{"formula": "L10 AuNi", "xc": "DFT (PBE)", "average volume per atom [Å3/atom]": 14.4}
{"formula": "Mg4 Si3 Sr1", "sg": "P4/mmm", "xc": "PET-OMAD-S (machine-learned potential)", "average volume per atom [Å3/atom]": 21.6}
{"formula": "NiIn2O4", "sg": "Fd-3m", "xc": "PET-OMat-S (machine-learned potential)", "average volume per atom [Å3/atom]": 13.2}
{"formula": "Ga1 In1 N2", "sg": "R-3m", "xc": "DFT (PBE)", "average volume per atom [Å3/atom]": 11.4}
{"formula": "Ti2Mo3Ni", "sg": "P3m1", "xc": "LAK", "average volume per atom [Å3/atom]": 16.0}
{"formula": "fcc Ti", "xc": "MEAM (force field)", "average volume per atom [Å3/atom]": 17.7, "experiment": "Ti (P63/mmc): volume 17.64 Å³/atom (diffraction)"}
{"formula": "Cd1 S4 Zn3", "sg": "P3m1", "case": "+1.5% biaxial strain in the (10-10) plane", "xc": "DFT (PBE)", "average volume per atom [Å3/atom]": 21.9}
{"formula": "Cd1 Pb1 Se2", "sg": "R3m", "xc": "PET-OMat-S (machine-learned potential)", "average volume per atom [Å3/atom]": 34.6}
{"formula": "Cd4 Hg1 S6 Zn1", "sg": "Cm", "case": "at 4 GPa", "xc": "Stillinger-Weber (force field)", "average volume per atom [Å3/atom]": 22.7}
{"formula": "Bi1 La1 O6 Ti2", "sg": "R32", "case": "-0.8% biaxial strain in the (0001) plane", "xc": "SevenNet-l3i5 (machine-learned potential)", "average volume per atom [Å3/atom]": 12.3}
{"formula": "NaTlI2", "sg": "P4/mmm", "xc": "MACE-MPA-0 (machine-learned potential)", "average volume per atom [Å3/atom]": 36.7}
{"formula": "Nb3 Sn1", "sg": "Pm-3m", "case": "-0.5% biaxial strain in the (111) plane", "xc": "SevenNet-l3i5 (machine-learned potential)", "average volume per atom [Å3/atom]": 19.0, "experiment": "unstrained Nb3 Sn1 (Pm-3n): volume 18.33 Å³/atom (diffraction)"}
{"formula": "B2 N1 P1", "sg": "P-4m2", "case": "Pm order with 67% unlike pairs", "xc": "GFN1-xTB (tight binding)", "average volume per atom [Å3/atom]": 8.9}
{"formula": "Co12 Nb1 Ti3", "sg": "Cmmm", "case": "-1.5% biaxial strain in the (010) plane", "xc": "PET-OMat-S (machine-learned potential)", "average volume per atom [Å3/atom]": 11.4}
{"formula": "trigonal Se", "xc": "PET-OMat-S+D3(BJ) (machine-learned potential)", "average volume per atom [Å3/atom]": 25.3, "experiment": "volume 26.10 Å³/atom (diffraction)"}
{"formula": "4H-ZnS", "sg": "P63mc", "case": "+3% biaxial strain in the (0001) plane", "xc": "DFT (r2SCAN)", "average volume per atom [Å3/atom]": 20.4, "experiment": "unstrained ZnS (4-layer polytype, P63mc): volume 19.81 Å³/atom (diffraction)"}